Simulation summary

FeB-type titanium monosilicide (space group Pnma, #62) / r2SCAN-L / ΔH_f -0.7 eV/atom [measured: formation enthalpy -39.2 kcal/mol, or -0.85 eV/atom (orthorhombic)]
hexagonal perovskite Ta4Ba5O15 / hybrid DFT (HSE06) / ΔH_f -3.1 eV/atom
monoclinic SmNaP2S6 (space group P2_1/c, #14) / r2SCAN0 / ΔH_f -1.2 eV/atom
L12-ordered IrMn3 / HSE06+D3 / μ_spin(Mn) 4.19 μ_B [measured: ordered moment 2.6 μB (L12 (AuCu3 type), for Mn)]
alpha-niobium dioxide, r2SCAN-optimized structure / r2SCAN with independent particles and r2SCAN's gap / clamped-ion dielectric permittivity ε(∞) 10.5 [measured: electronic permittivity 7.4 (low-temperature tetragonal, along c, 298 K, IR reflectance oscillator fit)]
Mn3Sn (space group P63/mmc) / optB88-vdW / B_0 114 GPa [measured: bulk modulus 64.5 GPa (hexagonal kagome, antiferromagnetic, single crystal, 300 K, resonant ultrasound spectroscopy)]
AlMnCu2 Heusler alloy / r2SCAN0 (remark: in its own antiferromagnetic order) / net magnetization 0.0 μB per atom [measured: saturation moment per atom 1 μB (extrapolated to 0 K)]
trigonal palladium thiophosphate (space group P-3m1, #164) / optB86b-vdW / ΔH_f -0.3 eV/atom
cubic BaF2 (space group Fm-3m) / DFT (LDA) / static dielectric constant κ 8 [measured: static permittivity 7.32 (fluorite, 298 K)]
A15 trichromium silicide / r2SCANh / polycrystalline shear modulus G 77.4 GPa / isotropic modulus of elasticity E 185 GPa / aggregate Poisson's ratio 0.194 [measured: shear modulus 137 GPa, Young's modulus 350 GPa, Poisson's ratio 0.286]
orthorhombic gadolinium manganite / rVV10 / ΔH_f -2.8 eV/atom
hauerite (manganese disulfide) (space group Pa-3, #205) / r2SCAN+D3 (remark: D3 may have made this false) / μ_spin(Mn) 4.24 μ_B [measured: ordered moment 5 μB (for Mn, 4.2 K)]
hexagonal dinickel phosphide / optB86b-vdW / cell length a 5.851 Å / lattice parameter c 3.350 Å [measured: a = 5.864, c = 3.385 Å (Fe2P type, 915 degrees noted beside entry)]
scheelite-type BaMoO4 (space group I41/a) / HSE06+D3 / highest zone-center phonon frequency with LO-TO splitting 946 cm-1
orthorhombic barium zinc fluoride (space group Cmc2_1, #36) / DFT (PBEsol) / polycrystalline shear modulus G 24.9 GPa / isotropic modulus of elasticity E 65.9 GPa / aggregate Poisson's ratio 0.321 / elastic tensor component C11 138 GPa / elastic tensor component C12 45.8 GPa / elastic tensor component C13 66.9 GPa
KPb2Cl5 (space group P21/c) / r2SCANh (remark: it relaxed far from the starting structure; without LO-TO splitting) / top zone-centre optical mode 217 cm-1
orthorhombic Ag8GeS6 (space group Pna2_1, #33) / DFT (PBEsol) (remark: it relaxed far from the starting structure) / ΔH_f -0.1 eV/atom [measured: formation enthalpy -288 kJ/mol (at 298 K, by electromotive force measurements)]
NdB6 (space group Pm-3m), on the r2SCAN structure / HISS (remark: 4f levels left out) / calculated VBM–CBM gap 0.0 eV
orthorhombic CuSe3Br (space group Pmna, #53) / r2SCAN0 / cell length a 14.333 Å / unit cell dimension b 4.755 Å / lattice parameter c 7.636 Å [measured: a = 14.363, b = 4.488, c = 7.696 Å (diffraction, on the paper's own axes)]
B2 cobalt aluminide (space group Pm-3m, #221) / optB88-vdW / polycrystalline shear modulus G 116 GPa / isotropic modulus of elasticity E 286 GPa / aggregate Poisson's ratio 0.238 / elastic tensor component C11 303 GPa / elastic tensor component C12 121 GPa / elastic tensor component C13 121 GPa [measured: Young's modulus 300 GPa (B2, 250 K)]
defect chalcopyrite cadmium thiogallate (space group I-4, #82) / SCAN / cell length a 5.574 Å / lattice parameter c 10.218 Å [measured: a = 5.577, c = 10.08 Å (defect chalcopyrite, 298 K)]
3C-silicon carbide / rev-vdW-DF2 (remark: without LO-TO splitting) / top zone-centre optical mode 779 cm-1 [measured: highest zone-centre phonon 797.5 cm⁻¹ (3C (zinc blende), 292 K, FTIR reflectance)]
monoclinic VLaI5O16 (space group P2_1/c, #14) / HSE06+D3 / μ_spin(V) 0.71 μ_B
scheelite-type lead(II) molybdate, r2SCAN-optimized structure / HSE06 with spin-orbit coupling / calculated direct band gap 3.73 eV
Zn2SiO4 (space group R-3) / B3LYP / calculated direct band gap 4.97 eV [measured: band gap 5.4 eV (willemite)]
cubic yttrium scandium aluminum garnet (space group Ia-3d, #230), r2SCAN-optimized structure / hybrid DFT (HSE06) / calculated VBM–CBM gap 6.1 eV [measured: band gap 6.0 eV (garnet, 298 K)]
monoclinic Hg3Se2Br2 (space group C2/m, #12) / revTPSS / ΔH_f -0.4 eV/atom
hexagonal Ti3GeC2 (space group P6_3/mmc, #194) / hybrid DFT (HSE06) (remark: the same as without the splitting, since it is a metal in HSE06) / highest zone-center phonon frequency with LO-TO splitting 700 cm-1
C15 ZrMo2 (space group Fd-3m) / hybrid DFT (HSE06) / volume 18 A^3/atom [measured: volume 18.36 Å³/atom (diffraction)]
CaSnSiO5 (space group C2/c) / r2SCAN+rVV10 / cell length a 6.657 Å / unit cell dimension b 8.893 Å / lattice parameter c 7.134 Å / unit cell parameter beta 113.31 ° [measured: a = 6.668 Å (X-ray diffraction, on the paper's own axes)]
B20 AlPt (space group P2_13, #198) / r2SCAN, corrected for spin-orbit coupling / ΔH_f -1.1 eV/atom [measured: formation enthalpy -47.95 kcal/mol (298 K)]
α-chromic oxide / r2SCAN+rVV10, with HSE06's ε∞ / static dielectric constant κ 10 [measured: static permittivity 13.3]